Simulation summary

| formula | space group | system | functional | remark | result | lab value |
|---|---|---|---|---|---|---|
| chalcopyrite silver gallium telluride | - | -2.25% [110] uniaxial strain | MACE-MPA-0 (machine-learned potential) | - | mean atomic volume 31.5 Å³ per atom | unstrained AgGaTe2 (I-42d): volume 29.51 Å³/atom (diffraction) |
| Al3AsSb2 | P63mc | - | DFT-HSE06 | - | m_e* 0.14 m0 | - |
| ZrSnSe2Te2 | C2/m | - | HSE06+D3(BJ) | - | mean atomic volume 26.1 Å³ per atom | - |
| ordered Mg0.5Cd0.5PtIn | P-4m2 | ε_biax = -1% in the (001) plane | DFT-PBEsol | doubtful | strain energy 1.549 meV per atom | - |